Simulation summary

Within WC, Hf2GeSiO8 (I-4) (+1.5% biaxial strain in the (110) plane) is found to have a computed VBM–CBM gap of 4.10 eV.
As4P3Cl3 (Pc, monoclinic) (ε_biax = +2.25% in the (001) plane) was studied in PBEsol+D3, where its computed VBM–CBM gap equals 0.61 eV.
Within PBE+U, Li2MnCo3O8 (R3m) is found to have a magnetization M of 0.39 μB per atom.
Within PBEsol, ReFe2Si (Fm-3m) is found to have a mass per unit volume of 11.62 g/cm³, a mean nearest-neighbor separation of 2.474 Å, a lattice parameter a of 5.713 Å and an average Re-site bond length (8 nearest neighbors) of 2.474 Å.
Within LDA, Zr2Ni2Ge3Si (Pm) (+1.8% shear strain between [100] and [010]) is found to have a mean nearest-neighbor separation of 2.444 Å, a shortest bond length from Si to its first coordination sphere of 2.313 Å and a maximum distance from Si to its first-shell neighbors of 2.796 Å.
SrMnCoAs2 (I-4m2, tetragonal) (ε_biax = -1.6% in the (001) plane) was studied in PBEsol, where its magnetization M equals 0.31 μB per atom.
Within PBEsol, DyPt2Si2 (P4/nmm, tetragonal) (in the LaPt2Si2 lattice) is found to have a mean nearest-neighbor separation of 2.599 Å and an average Dy-site bond length (18 nearest neighbors) of 3.303 Å.
Within r2SCAN, LiLaCdAs2 (Pmmm, orthorhombic) (under an applied pressure of 5 GPa) (remark: doubtful) is found to have an electronic DOS in a window of about ±0.2 eV centered on the Fermi energy of 0.285 states/eV per atom.
RuV2NbO8 (Cm, monoclinic) (+2.25% strain applied along the [001] axis) was studied in PBE, where its magnetization M equals 0.09 μB per atom.
Within PBEsol, Mn2FeCo (Immm, orthorhombic) (ε_biax = +2.4% in the (001) plane) is found to have a maximum distance from Fe to its first-shell neighbors of 2.456 Å and a strain perpendicular to the (001) plane of -1.653 %.
Within PET-OMat-S (machine-learned potential), LaPb3 (Pm-3m) is found to have a formation energy of -0.44 eV/atom. Experimentally, LaPb3 (Pm-3m) has a formation enthalpy of -229 kJ/mol (give or take 0.022, at 300 K, by direct isoperibol calorimetry).
Within PET-OMat-S (machine-learned potential), half-Heusler LuPtBi (F-43m, cubic) is found to have a speed of sound (longitudinal, polycrystalline) of 3.433 km s⁻¹, a polycrystalline shear wave velocity of 1.834 km s⁻¹ and a Debye temperature from elastic wave velocities of 209.5 K. Measurements on it find a Debye temperature of 190 K (cubic half-Heusler, calorimetric, specific heat).
SbGaN2 (P3m1, trigonal) was studied in PBE (remark: doubtful: the cell is unstable against strain in DFT), where its C11 equals 222.3 GPa, its C12 equals 73.88 GPa, its C13 equals 7.68 GPa, its C33 equals 17.31 GPa and its C44 equals -7.82 GPa.
BaCaCu2O4 (Amm2, orthorhombic) (under an applied pressure of 4 GPa) was studied in WC, where its average volume per atom equals 13.9 Å³ per atom.
Within MACE-MPA-0 (machine-learned potential), YIn2GaP4 (Pmm2, orthorhombic) (remark: without LO-TO splitting) is found to have a highest-frequency Γ mode without LO–TO splitting of 268 1/cm.
Ni2AgAl (Fm-3m) (on the lattice of Ni2GaAl) was studied in PBEsol, where its mean nearest-neighbor separation equals 2.482 Å and its average Ag-site bond length (8 nearest neighbors) equals 2.482 Å.
Within PET-MAD-S 1.6 (machine-learned potential), δ′-Ti2N (I4_1/amd, tetragonal) (ε_biax = -0.8% in the (001) plane) is found to have an E_strain of 2.048 meV atom⁻¹ and a mean in-plane stress (negative in compression) of -3.332 GPa.
CuBiTe2 (P3m1) was studied in PW91, where its computed VBM–CBM gap equals 0.00 eV.
In5NP3As (Cc, monoclinic) (Cc ordering, 47% unlike pairs) was studied in PBEsol, where its computed VBM–CBM gap equals 0.00 eV.
Within HSE06@PBE, MgNb2O6 (P-42_1m, tetragonal) (+1.5% strain applied along the [110] axis) is found to have a computed VBM–CBM gap of 4.42 eV. In experiments on unstrained MgNb2O6 (Pbcn), the optical gap is 4.2 eV (single crystal, 15 K, optical absorption edge).
Within PBE+D4, InGaAl3P5 (Imm2) (-1.2% biaxial strain in the (010) plane) is found to have an electron effective mass of 0.37 m_e.
ScYN2 (P4/mmm, tetragonal) was studied in PBEsol (remark: without LO-TO splitting), where its highest-frequency Γ mode without LO–TO splitting equals 525 1/cm.
Within PBEsol, GeSi3O8 (P2/m, monoclinic) (+2% (010) biaxial strain, out-of-plane dimension fixed) is found to have a mean nearest-neighbor separation of 1.802 Å, a shortest bond length from Ge to its first coordination sphere of 1.849 Å and a maximum distance from Ge to its first-shell neighbors of 1.983 Å.
Within GFN1-xTB (tight binding), In2GaBN4 (P3m1, trigonal) is found to have an average volume per atom of 13.1 Å³ per atom.
Within HSE06@PBE, GaAlN2 (P3m1, trigonal) (ε_biax = +1% in the (0001) plane) is found to have a computed VBM–CBM gap of 4.03 eV.
SnS (Fm-3m, cubic) (in the GeS lattice) was studied in PBEsol, where its C11 equals 308.9 GPa, its C12 equals 50.58 GPa and its C44 equals -32.72 GPa.
L10 PtZn (ε_biax = -1.2% in the (001) plane) was studied in PBEsol, where its electronic DOS in a window of about ±0.2 eV centered on the Fermi energy equals 0.225 states/eV per atom, its ⟨v_F⟩ equals 11.44 10⁵ m/s, its E_strain equals 2.326 meV atom⁻¹ and its mean in-plane stress (negative in compression) equals -2.329 GPa.
Within RPBE, half-Heusler HfNiSi (+2.25% strain applied along the [001] axis) is found to have an E_strain of 5.074 meV atom⁻¹ and a uniaxial normal stress (compression negative) of 4.304 GPa.
CsRbAl2BrCl5 (Imm2, orthorhombic) was studied in TPSS, where its computed lowest direct band-gap energy E_dir equals 2.236 eV.
Within SevenNet-l3i5+D3(BJ) (machine-learned potential), KAlZr2O6 (Amm2, orthorhombic) is found to have an average volume per atom of 18.3 Å³ per atom.
Within PBEsol, fluorite-type SrF2 is found to have a computed VBM–CBM gap of 6.64 eV.
Within PET-OMat-S (machine-learned potential), Ti5C2N3 (I4/mmm, tetragonal) is found to have an average volume per atom of 9.8 Å³ per atom.